Relaxed structures from a DFT study of Mn on W's site in WS2 (P63/mmc)

They can include metastable forms and reference structures, such as a clean host or a free molecule. Learned potentials proposed many of the starting structures, and made any amorphous part.

A periodic cell (MnS76W37, atomic moments summing to 1.2 μB), relaxed in r2SCAN+rVV10:
114
Lattice="-11.0967 -8.2372 0 -12.6819 5.4914 0 -6.341 0 -12.4942" pbc="T T T"
S -15.954 -7.293 -10.856
S -23.78 -4.585 -10.929
S -20.599 -4.59 -10.926
S -17.443 -4.581 -10.899
S -14.288 -4.592 -10.927
S -25.385 -1.845 -10.933
S -22.206 -1.842 -10.931
S -19.029 -1.822 -10.935
S -15.855 -1.822 -10.935
S -12.685 -1.84 -10.929
S -9.512 -1.836 -10.938
S -23.791 0.906 -10.93
S -20.623 0.903 -10.931
S -17.436 0.909 -10.933
S -14.264 0.913 -10.93
S -11.084 0.902 -10.933
S -7.834 0.946 -10.855
S -19.029 3.622 -10.942
S -15.862 3.658 -10.939
W -14.284 -6.428 -9.37
Mn -17.443 -6.295 -9.371
W -25.375 -3.672 -9.37
W -22.193 -3.672 -9.37
W -12.696 -3.673 -9.37
W -19.019 -3.641 -9.37
W -15.865 -3.641 -9.37
W -7.907 -0.97 -9.37
W -23.796 -0.927 -9.37
W -20.623 -0.923 -9.37
W -17.44 -0.914 -9.37
W -14.267 -0.918 -9.37
W -11.094 -0.925 -9.37
W -22.206 1.826 -9.37
W -19.029 1.809 -9.37
W -15.852 1.829 -9.37
W -12.674 1.821 -9.37
W -9.505 1.811 -9.37
W -17.467 4.52 -9.37
S -15.954 -7.293 -7.884
S -7.834 0.946 -7.886
S -20.599 -4.59 -7.814
S -17.443 -4.581 -7.842
S -14.288 -4.592 -7.813
S -11.109 -4.586 -7.811
S -25.385 -1.845 -7.808
S -22.207 -1.842 -7.81
S -19.029 -1.822 -7.806
S -15.856 -1.822 -7.805
S -12.685 -1.84 -7.811
S -9.512 -1.836 -7.802
S -20.623 0.902 -7.809
S -17.437 0.909 -7.807
S -14.264 0.913 -7.81
S -11.084 0.902 -7.807
S -19.029 3.623 -7.798
S -15.862 3.658 -7.801
S -12.684 3.652 -7.812
S -17.437 -6.406 -4.681
S -14.269 -6.407 -4.685
S -11.097 -6.406 -4.686
S -22.193 -3.661 -4.684
S -19.021 -3.661 -4.684
S -15.853 -3.661 -4.684
S -12.683 -3.661 -4.685
S -9.51 -3.661 -4.685
S -20.607 -0.915 -4.684
S -17.437 -0.915 -4.683
S -14.267 -0.915 -4.684
S -11.096 -0.914 -4.685
S -7.925 -0.913 -4.685
S -4.755 -0.913 -4.684
S -19.023 1.83 -4.684
S -15.852 1.831 -4.684
S -12.681 1.831 -4.684
S -9.509 1.83 -4.685
S -14.267 4.576 -4.684
W -12.681 -7.321 -3.125
W -20.607 -4.576 -3.123
W -17.437 -4.576 -3.121
W -14.267 -4.576 -3.123
W -11.096 -4.576 -3.125
W -7.926 -4.576 -3.123
W -22.193 -1.83 -3.125
W -19.023 -1.83 -3.122
W -15.852 -1.83 -3.123
W -12.681 -1.83 -3.124
W -9.51 -1.83 -3.124
W -6.34 -1.83 -3.124
W -17.437 0.916 -3.123
W -14.266 0.916 -3.124
W -11.095 0.916 -3.124
W -7.925 0.916 -3.122
W -4.755 0.916 -3.121
W -15.852 3.662 -3.123
W -12.681 3.662 -3.123
S -14.265 -6.407 -1.561
S -11.096 -6.405 -1.565
S -22.193 -3.659 -1.562
S -19.023 -3.66 -1.561
S -15.851 -3.661 -1.562
S -12.68 -3.661 -1.563
S -9.512 -3.66 -1.563
S -6.341 -3.66 -1.562
S -20.61 -0.916 -1.561
S -17.438 -0.915 -1.562
S -14.266 -0.915 -1.563
S -11.096 -0.915 -1.563
S -7.926 -0.915 -1.562
S -4.755 -0.915 -1.562
S -15.851 1.831 -1.562
S -12.681 1.83 -1.563
S -9.511 1.831 -1.562
S -6.34 1.831 -1.56
S -14.266 4.579 -1.562

A periodic cell (MnS36W17, charge +1), relaxed in HSE06:
54
Lattice="9.5115 0 0 4.7557 8.2372 0 0 0 12.4942" pbc="T T T"
S 1.511 0.934 1.636
S 4.754 0.902 1.583
S 8.002 0.944 1.637
S 3.161 3.642 1.576
S 6.348 3.643 1.577
S 9.503 3.572 1.634
S 4.755 6.401 1.577
S 7.929 6.396 1.567
S 11.094 6.393 1.579
W 3.151 1.806 3.124
W 6.347 1.807 3.124
Mn 9.508 1.814 3.124
W 4.749 4.556 3.124
W 7.928 4.564 3.124
W 11.08 4.551 3.123
W 6.344 7.307 3.124
W 9.506 7.304 3.124
W 12.676 7.314 3.123
S 1.511 0.933 4.613
S 8.002 0.943 4.611
S 9.504 3.57 4.612
S 4.754 0.901 4.666
S 3.16 3.642 4.672
S 6.349 3.643 4.671
S 4.755 6.4 4.67
S 7.93 6.395 4.681
S 11.095 6.392 4.668
S 3.169 1.815 7.823
S 6.34 1.815 7.823
S 9.51 1.816 7.824
S 4.754 4.562 7.824
S 7.926 4.561 7.822
S 11.095 4.561 7.822
S 6.34 7.308 7.823
S 9.51 7.308 7.823
S 12.681 7.308 7.822
W 1.589 0.905 9.371
W 4.759 0.905 9.371
W 7.93 0.905 9.37
W 3.173 3.65 9.37
W 6.345 3.65 9.37
W 9.515 3.651 9.37
W 4.759 6.398 9.371
W 7.929 6.396 9.37
W 11.1 6.397 9.37
S 3.169 1.815 10.919
S 6.34 1.815 10.919
S 9.51 1.816 10.917
S 4.754 4.561 10.917
S 7.926 4.561 10.918
S 11.094 4.562 10.918
S 6.34 7.308 10.919
S 9.51 7.307 10.918
S 12.68 7.308 10.918

A periodic cell (MnS36W17, net moment 1 μB), relaxed in HSE06 with forces of up to 0.15 eV/Å left:
54
Lattice="9.5115 0 0 4.7557 8.2372 0 0 0 12.4942" pbc="T T T"
S 4.749 0.893 1.568
S 3.144 3.623 1.585
S 6.354 3.628 1.587
S 9.501 3.656 1.609
S 4.748 6.343 1.562
S 7.917 6.413 1.561
S 11.09 6.413 1.563
S 1.486 0.927 1.651
S 8.016 0.934 1.653
W 3.165 1.785 3.125
W 6.324 1.791 3.125
Mn 9.505 1.927 3.124
W 4.742 4.527 3.125
W 7.92 4.605 3.125
W 11.081 4.594 3.124
W 6.294 7.239 3.124
W 12.703 7.245 3.124
W 9.498 7.313 3.125
S 1.486 0.926 4.6
S 8.016 0.933 4.596
S 9.502 3.657 4.641
S 4.749 0.892 4.682
S 3.144 3.623 4.664
S 6.354 3.627 4.662
S 4.747 6.343 4.686
S 7.917 6.413 4.688
S 11.091 6.413 4.686
S 3.168 1.813 7.823
S 6.341 1.813 7.823
S 9.51 1.815 7.824
S 4.754 4.558 7.825
S 7.925 4.56 7.824
S 11.095 4.56 7.824
S 6.339 7.307 7.824
S 9.51 7.307 7.824
S 12.681 7.307 7.823
W 1.588 0.904 9.371
W 4.76 0.904 9.371
W 7.931 0.904 9.371
W 3.174 3.648 9.371
W 6.345 3.648 9.371
W 9.515 3.649 9.371
W 4.76 6.395 9.371
W 7.93 6.396 9.371
W 11.101 6.396 9.371
S 3.168 1.813 10.919
S 6.341 1.813 10.919
S 9.51 1.815 10.918
S 4.754 4.558 10.918
S 7.925 4.56 10.918
S 11.095 4.56 10.918
S 6.339 7.307 10.919
S 9.511 7.306 10.918
S 12.682 7.306 10.919

A periodic cell (MnS36W17, charge -1, net moment 2 μB), relaxed in HSE06 with forces of up to 0.12 eV/Å left:
54
Lattice="9.5115 0 0 4.7557 8.2372 0 0 0 12.4942" pbc="T T T"
S 1.551 0.919 1.625
S 4.779 0.912 1.556
S 8.032 0.976 1.649
S 3.138 3.646 1.585
S 9.497 3.634 1.624
S 6.322 3.67 1.569
S 4.753 6.385 1.566
S 7.934 6.413 1.566
S 11.1 6.431 1.555
W 3.191 1.793 3.119
W 6.319 1.863 3.12
Mn 9.589 1.879 3.119
W 4.735 4.564 3.119
W 7.878 4.597 3.12
W 11.071 4.616 3.119
W 6.332 7.268 3.118
W 9.519 7.328 3.119
W 12.7 7.283 3.118
S 1.55 0.92 4.612
S 8.033 0.975 4.589
S 9.497 3.635 4.615
S 4.777 0.911 4.683
S 3.138 3.646 4.654
S 6.322 3.671 4.671
S 4.753 6.386 4.671
S 7.933 6.414 4.673
S 11.102 6.432 4.682
S 3.168 1.829 7.819
S 6.341 1.829 7.819
S 9.51 1.83 7.82
S 4.753 4.574 7.821
S 7.925 4.575 7.82
S 11.094 4.575 7.82
S 6.339 7.322 7.82
S 9.511 7.322 7.821
S 12.681 7.323 7.819
W 1.588 0.919 9.368
W 4.76 0.919 9.368
W 7.931 0.92 9.368
W 3.172 3.664 9.368
W 6.344 3.664 9.368
W 9.515 3.664 9.368
W 4.758 6.41 9.368
W 7.93 6.41 9.368
W 11.101 6.411 9.368
S 3.168 1.829 10.917
S 6.341 1.829 10.917
S 9.51 1.829 10.917
S 4.753 4.574 10.916
S 7.925 4.575 10.916
S 11.095 4.575 10.917
S 6.339 7.322 10.916
S 9.511 7.321 10.916
S 12.681 7.322 10.917

A periodic cell (MnS36W17, charge -2, net moment 3 μB), relaxed in HSE06 with forces of up to 0.15 eV/Å left:
54
Lattice="9.5115 0 0 4.7557 8.2372 0 0 0 12.4942" pbc="T T T"
S 4.79 0.891 1.514
S 6.361 3.669 1.549
S 7.978 6.376 1.54
S 11.103 6.372 1.539
S 1.654 0.885 1.564
S 7.927 0.901 1.571
S 9.525 3.617 1.585
S 3.194 3.659 1.553
S 4.787 6.418 1.562
Mn 9.524 1.581 3.072
W 3.25 1.822 3.093
W 6.305 1.837 3.094
W 4.776 4.571 3.096
W 7.924 4.57 3.104
W 11.13 4.563 3.104
W 6.43 7.293 3.091
W 9.536 7.298 3.095
W 12.653 7.286 3.091
S 1.641 0.891 4.611
S 7.941 0.908 4.599
S 3.198 3.654 4.642
S 6.356 3.665 4.647
S 9.525 3.653 4.646
S 4.787 6.424 4.624
S 4.788 0.89 4.674
S 7.973 6.388 4.654
S 11.109 6.384 4.654
S 3.171 1.829 7.791
S 6.342 1.829 7.791
S 9.512 1.829 7.789
S 4.755 4.576 7.79
S 7.928 4.574 7.789
S 11.096 4.573 7.788
S 6.341 7.32 7.791
S 9.513 7.321 7.792
S 12.682 7.321 7.79
W 1.589 0.918 9.341
W 4.76 0.918 9.342
W 7.932 0.918 9.341
W 3.174 3.664 9.341
W 6.346 3.664 9.341
W 9.516 3.663 9.341
W 4.76 6.409 9.341
W 7.931 6.407 9.341
W 11.102 6.407 9.341
S 3.17 1.829 10.892
S 6.343 1.829 10.892
S 9.512 1.829 10.893
S 4.756 4.575 10.892
S 7.928 4.572 10.892
S 11.095 4.572 10.893
S 6.342 7.32 10.891
S 9.512 7.319 10.891
S 12.682 7.32 10.892

A periodic cell (MnS36W17, charge -3, net moment 4 μB), relaxed in HSE06 with forces of up to 0.22 eV/Å left:
54
Lattice="9.5115 0 0 4.7557 8.2372 0 0 0 12.4942" pbc="T T T"
S 4.768 0.91 1.535
S 11.092 6.423 1.546
S 1.605 0.908 1.589
S 7.931 0.922 1.606
S 3.16 3.66 1.582
S 6.345 3.673 1.578
S 9.509 3.693 1.584
S 4.765 6.403 1.58
S 7.939 6.42 1.569
Mn 9.45 1.723 3.132
W 3.22 1.818 3.119
W 6.282 1.836 3.122
W 4.75 4.572 3.12
W 7.915 4.607 3.118
W 11.101 4.62 3.119
W 6.361 7.291 3.12
W 9.517 7.331 3.119
W 12.658 7.271 3.119
S 1.6 0.909 4.646
S 7.928 0.921 4.638
S 4.763 0.908 4.704
S 3.16 3.661 4.657
S 6.347 3.675 4.659
S 9.511 3.69 4.654
S 4.764 6.402 4.662
S 7.939 6.418 4.669
S 11.094 6.424 4.692
S 3.171 1.833 7.815
S 6.343 1.83 7.814
S 9.514 1.836 7.814
S 4.758 4.58 7.815
S 7.928 4.578 7.815
S 11.096 4.578 7.814
S 6.34 7.324 7.816
S 9.513 7.325 7.816
S 12.682 7.327 7.814
W 1.591 0.922 9.366
W 4.763 0.921 9.367
W 7.932 0.923 9.367
W 3.175 3.667 9.367
W 6.347 3.663 9.367
W 9.517 3.668 9.368
W 4.76 6.414 9.368
W 7.93 6.412 9.367
W 11.102 6.413 9.367
S 3.171 1.833 10.919
S 6.343 1.83 10.922
S 9.515 1.833 10.921
S 4.759 4.579 10.92
S 7.926 4.577 10.919
S 11.097 4.578 10.92
S 6.341 7.325 10.919
S 9.514 7.324 10.919
S 12.682 7.326 10.919

A periodic cell (MnS36W17, charge -3, net moment 2 μB), relaxed in HSE06 with forces of up to 0.16 eV/Å left:
54
Lattice="9.5115 0 0 4.7557 8.2372 0 0 0 12.4942" pbc="T T T"
S 4.76 0.911 1.548
S 11.089 6.414 1.55
S 1.536 0.944 1.637
S 7.973 0.943 1.629
S 9.512 3.592 1.65
S 3.168 3.664 1.579
S 6.341 3.675 1.577
S 4.765 6.4 1.573
S 7.94 6.413 1.571
W 3.211 1.834 3.128
W 6.293 1.847 3.123
Mn 9.507 1.815 3.089
W 4.752 4.576 3.121
W 7.902 4.599 3.126
W 11.116 4.609 3.128
W 6.35 7.29 3.118
W 9.517 7.326 3.123
W 12.67 7.276 3.117
S 1.554 0.938 4.618
S 7.966 0.941 4.606
S 9.513 3.634 4.628
S 4.764 0.91 4.697
S 3.172 3.666 4.668
S 6.339 3.674 4.667
S 4.762 6.405 4.663
S 7.94 6.42 4.674
S 11.096 6.422 4.693
S 3.172 1.823 7.811
S 6.327 1.835 7.807
S 9.516 1.856 7.812
S 4.75 4.529 7.778
S 7.923 4.58 7.818
S 11.102 4.585 7.819
S 6.322 7.332 7.835
S 9.514 7.318 7.822
S 12.712 7.34 7.84
W 4.76 0.92 9.365
W 1.579 0.964 9.364
W 7.932 0.989 9.364
W 3.184 3.649 9.365
W 6.321 3.656 9.366
W 9.522 3.676 9.364
W 4.774 6.298 9.366
W 7.925 6.409 9.366
W 11.111 6.417 9.365
S 3.172 1.822 10.918
S 6.327 1.834 10.923
S 9.516 1.856 10.917
S 7.924 4.579 10.913
S 11.102 4.585 10.91
S 6.324 7.333 10.896
S 9.515 7.317 10.908
S 12.711 7.34 10.889
S 4.75 4.528 10.954

A periodic cell (MnS36W17, charge +1), relaxed in DD-RSH-CAM with forces of up to 0.20 eV/Å left:
54
Lattice="9.5115 0 0 4.7557 8.2372 0 0 0 12.4942" pbc="T T T"
S 1.517 0.926 1.63
S 4.752 0.904 1.587
S 7.992 0.938 1.64
S 3.162 3.641 1.574
S 6.351 3.647 1.575
S 9.5 3.582 1.626
S 4.761 6.403 1.576
S 7.935 6.399 1.557
S 11.096 6.389 1.583
W 3.149 1.807 3.126
W 6.337 1.813 3.125
Mn 9.503 1.812 3.124
W 11.079 4.548 3.122
W 4.746 4.556 3.124
W 7.931 4.575 3.124
W 6.357 7.304 3.123
W 9.503 7.302 3.124
W 12.674 7.303 3.123
S 1.518 0.924 4.62
S 7.992 0.937 4.608
S 9.501 3.58 4.619
S 4.753 0.904 4.662
S 3.161 3.643 4.674
S 6.351 3.647 4.673
S 4.76 6.402 4.671
S 7.935 6.398 4.691
S 11.097 6.389 4.663
S 3.169 1.814 7.821
S 6.339 1.814 7.821
S 9.51 1.816 7.822
S 4.754 4.561 7.822
S 7.926 4.561 7.82
S 11.094 4.56 7.819
S 6.34 7.308 7.821
S 9.509 7.307 7.821
S 12.681 7.307 7.82
W 1.589 0.905 9.371
W 4.759 0.905 9.371
W 7.931 0.906 9.37
W 3.173 3.65 9.37
W 6.346 3.65 9.37
W 9.515 3.651 9.37
W 4.759 6.398 9.371
W 7.929 6.396 9.37
W 11.1 6.396 9.37
S 3.168 1.815 10.922
S 6.34 1.816 10.921
S 9.51 1.816 10.919
S 4.753 4.561 10.919
S 7.925 4.562 10.92
S 11.094 4.562 10.92
S 6.339 7.309 10.921
S 9.51 7.306 10.92
S 12.679 7.308 10.92

A periodic cell (MnS36W17, charge +1), relaxed in DD-RSH-CAM with forces of up to 0.15 eV/Å left:
54
Lattice="9.5115 0 0 4.7557 8.2372 0 0 0 12.4942" pbc="T T T"
S 1.573 0.899 1.605
S 4.758 0.888 1.554
S 7.947 0.913 1.608
S 3.162 3.642 1.581
S 6.339 3.648 1.578
S 9.504 3.643 1.598
S 4.755 6.39 1.577
S 7.937 6.401 1.552
S 11.085 6.404 1.552
W 3.201 1.801 3.125
W 6.301 1.81 3.125
Mn 9.512 1.819 3.124
W 4.747 4.555 3.124
W 7.904 4.599 3.124
W 11.099 4.597 3.122
W 6.361 7.268 3.124
W 9.51 7.307 3.124
W 12.658 7.273 3.122
S 1.573 0.899 4.647
S 7.948 0.911 4.64
S 9.505 3.643 4.644
S 4.758 0.886 4.695
S 3.161 3.643 4.666
S 6.341 3.648 4.67
S 4.755 6.389 4.67
S 7.937 6.4 4.695
S 11.086 6.403 4.694
S 3.168 1.814 7.822
S 6.34 1.814 7.822
S 9.51 1.815 7.823
S 4.754 4.561 7.823
S 7.925 4.561 7.821
S 11.094 4.56 7.821
S 6.339 7.308 7.822
S 9.509 7.307 7.824
S 12.68 7.308 7.822
W 1.588 0.905 9.371
W 4.759 0.905 9.371
W 7.93 0.905 9.371
W 3.174 3.651 9.371
W 6.345 3.65 9.37
W 9.514 3.65 9.37
W 4.759 6.397 9.371
W 7.929 6.396 9.371
W 11.1 6.396 9.37
S 3.167 1.815 10.92
S 6.34 1.815 10.919
S 9.509 1.816 10.918
S 4.754 4.561 10.918
S 7.925 4.561 10.919
S 11.094 4.561 10.919
S 6.339 7.308 10.92
S 9.51 7.306 10.918
S 12.679 7.308 10.919

A periodic cell (MnS36W17, net moment 1 μB), relaxed in DD-RSH-CAM with forces of up to 0.18 eV/Å left:
54
Lattice="9.5115 0 0 4.7557 8.2372 0 0 0 12.4942" pbc="T T T"
S 7.92 6.415 1.549
S 11.087 6.414 1.55
S 1.542 0.897 1.62
S 4.751 0.884 1.557
S 7.964 0.905 1.624
S 3.145 3.627 1.587
S 6.348 3.633 1.587
S 9.5 3.697 1.59
S 4.75 6.347 1.562
W 3.188 1.781 3.125
W 6.303 1.792 3.125
Mn 9.507 1.903 3.124
W 4.742 4.536 3.124
W 7.902 4.629 3.125
W 11.089 4.617 3.124
W 6.31 7.231 3.123
W 12.689 7.236 3.123
W 9.501 7.311 3.124
S 1.544 0.896 4.631
S 7.964 0.904 4.625
S 4.751 0.883 4.693
S 3.145 3.627 4.662
S 6.349 3.633 4.662
S 9.501 3.7 4.659
S 4.749 6.348 4.684
S 7.92 6.416 4.699
S 11.09 6.415 4.698
S 3.168 1.814 7.821
S 6.341 1.813 7.821
S 9.51 1.815 7.822
S 4.754 4.558 7.823
S 7.924 4.56 7.822
S 11.095 4.56 7.822
S 6.339 7.307 7.822
S 9.51 7.307 7.823
S 12.681 7.307 7.822
W 1.587 0.905 9.371
W 4.759 0.904 9.371
W 7.931 0.904 9.371
W 3.173 3.648 9.371
W 6.345 3.648 9.372
W 9.515 3.649 9.371
W 4.759 6.394 9.371
W 7.929 6.396 9.371
W 11.101 6.395 9.371
S 3.168 1.814 10.921
S 6.34 1.813 10.922
S 9.51 1.815 10.921
S 4.754 4.558 10.921
S 7.925 4.56 10.92
S 11.095 4.56 10.921
S 6.339 7.307 10.921
S 9.511 7.306 10.919
S 12.682 7.306 10.921

A periodic cell (MnS36W17, charge -2, net moment 3 μB), relaxed in DD-RSH-CAM with forces of up to 0.21 eV/Å left:
54
Lattice="9.5115 0 0 4.7557 8.2372 0 0 0 12.4942" pbc="T T T"
S 4.791 0.891 1.511
S 6.365 3.665 1.55
S 7.98 6.382 1.534
S 11.102 6.376 1.534
S 1.669 0.873 1.556
S 7.913 0.891 1.564
S 3.193 3.656 1.553
S 9.523 3.659 1.561
S 4.788 6.413 1.56
Mn 9.521 1.63 3.077
W 3.251 1.818 3.093
W 6.301 1.832 3.096
W 4.779 4.569 3.096
W 7.929 4.584 3.101
W 11.129 4.572 3.101
W 6.432 7.277 3.093
W 9.535 7.299 3.095
W 12.653 7.269 3.092
S 1.656 0.876 4.621
S 7.924 0.895 4.612
S 3.196 3.652 4.64
S 6.363 3.663 4.645
S 4.788 6.417 4.628
S 4.786 0.889 4.678
S 9.524 3.678 4.654
S 7.977 6.39 4.658
S 11.106 6.384 4.658
S 3.171 1.828 7.79
S 6.342 1.828 7.79
S 9.511 1.828 7.788
S 4.755 4.575 7.789
S 7.927 4.572 7.788
S 11.096 4.572 7.787
S 6.34 7.319 7.79
S 9.512 7.32 7.791
S 12.681 7.32 7.789
W 1.589 0.917 9.341
W 4.76 0.917 9.342
W 7.932 0.917 9.341
W 3.174 3.663 9.341
W 6.345 3.663 9.341
W 9.516 3.662 9.341
W 4.76 6.408 9.341
W 7.93 6.406 9.341
W 11.102 6.405 9.341
S 3.17 1.827 10.893
S 6.343 1.828 10.893
S 9.512 1.827 10.894
S 4.756 4.574 10.893
S 7.927 4.571 10.893
S 11.095 4.571 10.895
S 6.342 7.319 10.892
S 9.512 7.317 10.892
S 12.682 7.319 10.893

A periodic cell (MnS36W17, charge -3, net moment 4 μB), relaxed in DD-RSH-CAM with forces of up to 0.21 eV/Å left:
54
Lattice="9.5115 0 0 4.7557 8.2372 0 0 0 12.4942" pbc="T T T"
S 4.769 0.908 1.53
S 11.091 6.423 1.541
S 1.615 0.903 1.578
S 7.925 0.917 1.598
S 3.159 3.66 1.58
S 6.346 3.673 1.577
S 9.508 3.703 1.577
S 4.766 6.403 1.578
S 7.941 6.421 1.567
Mn 9.455 1.731 3.132
W 3.224 1.816 3.118
W 6.277 1.835 3.123
W 4.749 4.571 3.12
W 7.916 4.611 3.118
W 11.101 4.623 3.12
W 6.364 7.289 3.12
W 9.518 7.331 3.119
W 12.655 7.268 3.117
S 7.921 0.918 4.647
S 1.609 0.904 4.653
S 4.763 0.906 4.711
S 3.159 3.66 4.659
S 6.347 3.677 4.661
S 9.511 3.702 4.665
S 4.764 6.403 4.663
S 7.941 6.42 4.672
S 11.094 6.426 4.697
S 3.171 1.833 7.813
S 6.343 1.83 7.811
S 9.513 1.835 7.812
S 4.758 4.579 7.812
S 7.927 4.577 7.813
S 11.096 4.577 7.811
S 6.339 7.323 7.814
S 9.513 7.324 7.813
S 12.681 7.327 7.811
W 1.591 0.921 9.366
W 4.763 0.921 9.367
W 7.932 0.922 9.367
W 3.175 3.667 9.367
W 6.346 3.663 9.367
W 9.517 3.668 9.369
W 4.759 6.414 9.368
W 7.93 6.412 9.367
W 11.103 6.412 9.367
S 3.17 1.832 10.922
S 6.343 1.829 10.924
S 9.515 1.833 10.923
S 4.759 4.578 10.923
S 7.925 4.577 10.921
S 11.097 4.578 10.923
S 6.341 7.324 10.921
S 9.514 7.324 10.922
S 12.681 7.326 10.923

A periodic cell (MnS36W17, charge -3, net moment 2 μB), relaxed in DD-RSH-CAM with forces of up to 0.24 eV/Å left:
54
Lattice="9.5115 0 0 4.7557 8.2372 0 0 0 12.4942" pbc="T T T"
S 4.759 0.909 1.544
S 1.628 0.893 1.586
S 7.901 0.908 1.596
S 3.17 3.669 1.577
S 6.35 3.676 1.58
S 9.504 3.695 1.591
S 4.767 6.423 1.585
S 7.95 6.415 1.558
S 11.084 6.408 1.553
Mn 9.452 1.739 3.103
W 3.214 1.836 3.119
W 6.28 1.84 3.122
W 4.756 4.582 3.122
W 7.909 4.619 3.126
W 11.114 4.603 3.122
W 6.391 7.291 3.124
W 9.509 7.321 3.121
W 12.642 7.28 3.12
S 7.897 0.905 4.643
S 1.628 0.887 4.654
S 4.755 0.908 4.696
S 3.17 3.666 4.664
S 6.347 3.675 4.666
S 9.504 3.708 4.664
S 4.766 6.424 4.659
S 7.952 6.418 4.686
S 11.085 6.409 4.689
S 3.174 1.825 7.811
S 6.331 1.834 7.808
S 9.516 1.863 7.813
S 4.75 4.523 7.774
S 7.918 4.586 7.819
S 11.105 4.588 7.819
S 6.319 7.335 7.834
S 9.515 7.318 7.817
S 12.716 7.336 7.836
W 4.761 0.917 9.367
W 1.587 0.971 9.366
W 7.933 0.984 9.365
W 3.187 3.651 9.367
W 6.319 3.654 9.367
W 9.517 3.682 9.365
W 4.775 6.29 9.367
W 7.924 6.418 9.366
W 11.113 6.419 9.366
S 3.174 1.824 10.923
S 6.332 1.834 10.924
S 9.516 1.864 10.918
S 7.919 4.586 10.913
S 11.104 4.588 10.913
S 6.321 7.335 10.899
S 9.516 7.317 10.915
S 12.716 7.336 10.895
S 4.75 4.522 10.96

A periodic cell (MnS36W17, charge -3, net moment 4 μB), relaxed in DD-RSH-CAM with forces of up to 0.34 eV/Å left:
54
Lattice="9.5115 0 0 4.7557 8.2372 0 0 0 12.4942" pbc="T T T"
S 1.671 0.872 1.548
S 7.845 0.878 1.546
S 4.758 0.914 1.552
S 3.171 3.668 1.582
S 6.347 3.671 1.582
S 9.505 3.731 1.555
S 4.764 6.437 1.592
S 7.95 6.41 1.559
S 11.088 6.403 1.559
W 3.217 1.825 3.121
W 6.285 1.827 3.122
Mn 9.479 1.769 3.112
W 4.755 4.587 3.121
W 7.918 4.618 3.121
W 11.103 4.606 3.122
W 6.403 7.307 3.121
W 9.511 7.319 3.121
W 12.63 7.3 3.122
S 1.669 0.87 4.689
S 4.759 0.912 4.691
S 7.846 0.877 4.699
S 3.171 3.668 4.662
S 6.347 3.671 4.659
S 9.506 3.731 4.688
S 4.764 6.437 4.652
S 7.949 6.411 4.682
S 11.088 6.403 4.684
S 3.17 1.831 7.811
S 6.343 1.83 7.81
S 9.511 1.832 7.813
S 4.757 4.58 7.816
S 7.929 4.577 7.811
S 11.096 4.578 7.809
S 6.341 7.323 7.813
S 9.512 7.325 7.814
S 12.68 7.326 7.81
W 1.591 0.916 9.366
W 4.761 0.924 9.367
W 7.928 0.917 9.366
W 3.171 3.665 9.367
W 6.351 3.665 9.366
W 9.518 3.669 9.367
W 4.756 6.419 9.367
W 7.929 6.411 9.366
W 11.103 6.41 9.367
S 3.169 1.83 10.924
S 6.343 1.829 10.924
S 9.512 1.83 10.919
S 4.758 4.578 10.916
S 7.928 4.576 10.921
S 11.096 4.577 10.923
S 6.342 7.323 10.921
S 9.513 7.322 10.919
S 12.681 7.325 10.922

A periodic cell (MnS36W17, net moment 1 μB), relaxed in HSE06 with forces of up to 0.13 eV/Å left:
54
Lattice="9.5115 0 0 4.7557 8.2372 0 0 0 12.4942" pbc="T T T"
S 1.595 0.877 1.587
S 4.754 0.889 1.566
S 7.941 0.912 1.608
S 3.143 3.634 1.587
S 6.337 3.646 1.583
S 9.494 3.675 1.585
S 4.75 6.391 1.583
S 7.928 6.397 1.565
S 11.084 6.403 1.565
W 3.174 1.784 3.125
W 6.311 1.801 3.124
Mn 9.42 1.767 3.124
W 4.735 4.55 3.124
W 7.92 4.585 3.125
W 11.07 4.583 3.124
W 6.356 7.29 3.124
W 9.505 7.306 3.124
W 12.654 7.289 3.124
S 7.941 0.912 4.64
S 1.595 0.877 4.662
S 4.755 0.888 4.683
S 3.143 3.633 4.662
S 6.337 3.645 4.665
S 9.494 3.675 4.665
S 4.751 6.39 4.665
S 7.928 6.397 4.684
S 11.084 6.402 4.683
S 3.171 1.817 7.823
S 6.342 1.817 7.824
S 9.513 1.818 7.823
S 4.756 4.563 7.824
S 7.927 4.563 7.823
S 11.097 4.563 7.823
S 6.341 7.309 7.823
S 9.512 7.309 7.824
S 12.683 7.309 7.824
W 1.59 0.906 9.371
W 4.761 0.907 9.372
W 7.933 0.907 9.371
W 3.175 3.652 9.371
W 6.346 3.652 9.371
W 9.516 3.652 9.371
W 4.761 6.398 9.372
W 7.931 6.397 9.371
W 11.102 6.397 9.371
S 3.171 1.817 10.92
S 6.342 1.817 10.919
S 9.513 1.818 10.92
S 4.756 4.563 10.919
S 7.927 4.563 10.919
S 11.097 4.563 10.919
S 6.342 7.309 10.92
S 9.512 7.308 10.918
S 12.683 7.309 10.919

A periodic cell (MnS36W17, charge -1, net moment 2 μB), relaxed in HSE06 with forces of up to 0.11 eV/Å left:
54
Lattice="9.5115 0 0 4.7557 8.2372 0 0 0 12.4942" pbc="T T T"
S 1.652 0.873 1.542
S 4.767 0.913 1.57
S 7.876 0.884 1.552
S 3.158 3.658 1.587
S 6.354 3.659 1.589
S 9.507 3.732 1.558
S 4.759 6.417 1.584
S 7.938 6.413 1.566
S 11.094 6.414 1.57
W 3.183 1.798 3.117
W 6.322 1.807 3.125
Mn 9.516 1.837 3.121
W 4.75 4.573 3.12
W 7.94 4.606 3.124
W 11.074 4.604 3.124
W 6.373 7.319 3.116
W 9.515 7.325 3.12
W 12.651 7.318 3.116
S 1.641 0.878 4.683
S 4.758 0.912 4.67
S 7.873 0.889 4.689
S 3.159 3.655 4.653
S 6.351 3.661 4.657
S 9.508 3.744 4.699
S 4.759 6.421 4.651
S 7.935 6.417 4.674
S 11.098 6.421 4.671
S 3.17 1.83 7.819
S 6.342 1.83 7.818
S 9.512 1.831 7.818
S 4.755 4.577 7.82
S 7.926 4.576 7.819
S 11.096 4.576 7.818
S 6.34 7.323 7.82
S 9.511 7.322 7.821
S 12.682 7.324 7.818
W 1.589 0.919 9.367
W 4.761 0.921 9.367
W 7.931 0.92 9.367
W 3.174 3.665 9.367
W 6.345 3.664 9.366
W 9.516 3.665 9.367
W 4.759 6.411 9.368
W 7.928 6.41 9.367
W 11.103 6.411 9.367
S 3.17 1.83 10.916
S 6.343 1.83 10.916
S 9.512 1.831 10.916
S 4.756 4.575 10.914
S 7.926 4.575 10.914
S 11.097 4.576 10.914
S 6.341 7.322 10.915
S 9.511 7.321 10.913
S 12.682 7.323 10.916
